DFT results

| Crystal | Symmetry | Functional | Remark | net magnetic moment μ [μB/atom] | measured |
|---|---|---|---|---|---|
| Heusler AlTiCo2 | #225 | vdW-DF3-opt2 | - | 0.25 | saturation moment per atom = 0.1875 μB (5 K, SQUID magnetometry) |
| GdFe3(BO3)4 | R32 | HSEsol | in its own antiferromagnetic order | 0.00 | - |
| YCo3B2 | P6/mmm | BEEF-vdW | - | 0.00 | - |
| B1 cerium(III) nitride | - | optB86b-vdW | - | 0.17 | - |
| Mn2BaSb2 | #139 | r2SCAN0 | in its own antiferromagnetic order | 0.00 | - |
| K3Cr2P3S12 | P21/c | revPBE | it relaxed far from the starting structure; in its own antiferromagnetic order | 0.00 | - |
| EuKSiS4 | #4 | revPBE | - | 0.86 | - |
| Mn3Sn | P63/mmc | PBE+D3 | in its own antiferromagnetic order | 0.00 | - |
| Tl2CeP2S7 | P21/c | PBE0 | - | 0.08 | - |
| Cu3Au-type Rh3Hf | - | BLYP | - | 0.00 | - |
| full-Heusler SnMnRh2 | - | GGA-PBE | in its own antiferromagnetic order | 0.00 | saturation moment per atom = 0.775 μB (L21, spontaneous magnetisation at 4.2 or 5 K) |
| RhHf | #221 | DFT-LDA | - | 0.00 | - |
| NiGd | #63 | AM05 | in its own antiferromagnetic order | 0.00 | saturation moment per atom = 3.6 μB (orthorhombic CrB type, earlier magnetization measurement) |
| D03 triiron aluminide | - | OFR2 | - | 1.52 | saturation moment per atom = 1.3 μB |
| V5Si3 | I4/mcm | PBE+D3 | - | 0.00 | - |
| Ga2EuSe4 | #70 | vdW-DF3-opt2 | - | 0.00 | - |
| brownmillerite-type Co2Sr2O5 | #46 | RPBE | - | 0.10 | - |
| hexagonal FeGe | P6/mmm | BEEF-vdW | in its own antiferromagnetic order | 0.00 | FeGe (cubic B20, P213): saturation moment per atom = 0.5 μB |
| cubanite (Fe2CuS3) | #62 | OFR2 | in its own antiferromagnetic order | 0.00 | - |
| Sc2Al | P63/mmc | vdW-DF-cx | - | 0.00 | - |
| Ir3Ge7-type trimolybdenum heptaantimonide | - | r2SCAN+D3 | - | 0.00 | - |
| Mn7SiO12 | #142 | r²SCAN | - | 1.45 | - |
| CrOCl | Pmmn | optB86b-vdW | in its own antiferromagnetic order | 0.00 | - |
| α-manganese(II) molybdate | #12 | optB86b-vdW | in its own antiferromagnetic order | 0.00 | - |